| crystal | space group | case | functional | computed bandgap energy [eV] | measured |
|---|---|---|---|---|---|
| ScNbPTe₂ | #160 | sheet, 3-layer-thick film | PBE+D3(BJ) | 0.0 | - |
| WMoSSe3 | Cm | - | HSE06 hybrid DFT | 1.3 | - |
| ZnSiO₃ (zinc metasilicate) | #12 | (100) facet, 17.6 Å thick | HSE06@PBE | 3.3 | - |
| Ti₂GaSi | - | (010) film, ca. 10 Å thick, in the ordered crystal's own setting, outermost Ga sites occupied by Ge | DFT (PBE) | 0.0 | - |
| Hg5Se2Te3 | Imm2 | (100) surface, 6.9 Å film | DFT (PBE) | 0.7 | - |
| ordered NiGe₀.₅Si₀.₅ | #11 | (010) facet, 8.4 Å thick | DFT (PBEsol) | 0.0 | - |
| Al₂CS | #160 | (112̄0) facet, 10.4 Å thick | DFT (PBE) | 0.9 | - |
| Hf₂NbWO₈ | #1 | - | DFT (PBE) | 0.0 | - |
| ordered Mg₀.₅Cd₀.₅S₀.₅Se₀.₅ | #156 | (112̄0) facet, 6.2 Å thick | MS2 | 2.7 | - |
| rutile-type zirconia | #136 | - | HSE06@PBE | 5.6 | ZrO2 (P21/c): band gap 5.5 eV |
| rock-salt titanium carbide | #225 | (001) facet, 6.4 Å thick | revPBE | 0.0 | - |
| ordered Ge₂Sn₀.₅Si₀.₅N₄ | #6 | - | PBE+D3(BJ) | 1.9 | - |
| zinc-blende Si₀.₅Ge₀.₅ | #216 | - | r2SCAN meta-GGA | 0.8 | Si0.5Ge0.5 (alloy, amorphous): optical gap 1.45 eV (film, hydrogenated a-Si,Ge:H, about 50 at.% Ge, glow discharge, Tauc plot) |
| ordered In₀.₅Al₀.₅N | #31 | (100) facet, 4.9 Å thick | DFT (PBEsol) | 0.8 | In0.5Al0.5N (alloy, wurtzite, P63mc): optical gap 2.56 eV (film, sputtered on sapphire, degenerate n-type 10^20-10^21 cm-3, Burstein-Moss shifted) |
| Sb₂Te₃ (antimony telluride) | #166 | sheet, 1 monolayer | LDA (VWN) | 0.7 | bulk Sb2Te3 (rhombohedral tetradymite-type, R-3m): band gap 0.26 eV (4.2 K, tunnelling spectroscopy) |
| ordered Ba₀.₅Ca₀.₅SnO₃ | #225 | - | r2SCAN meta-GGA | 2.0 | - |
| AgAl | #187 | (112̄0) facet, 4.4 Å thick | revPBE+D3(BJ) | 0.0 | - |
| AsP | #160 | - | PBE+D3(BJ) | 0.0 | AsP (alloy, Cmce): band gap 0.23 eV (FTIR absorption) |
| ordered In₀.₅Ga₀.₅Se | #164 | sheet, 2-layer-thick film | HSE06@PBE | 1.7 | - |
| NiCu₂Al₃ | #164 | (101̄0) facet, 7.1 Å thick | optB86b-vdW | 0.0 | - |
| ordered In₀.₅Al₀.₅Sb | #156 | - | r2SCAN meta-GGA | 0.8 | - |
| In6Te5S | - | sheet | HSE06 hybrid DFT | 2.1 | - |
| W2GeSi3 | Amm2 | - | AM05 | 0.0 | - |
| C₂Si | #156 | (112̄0) facet, 4.4 Å thick | DFT (PBEsol) | 0.0 | - |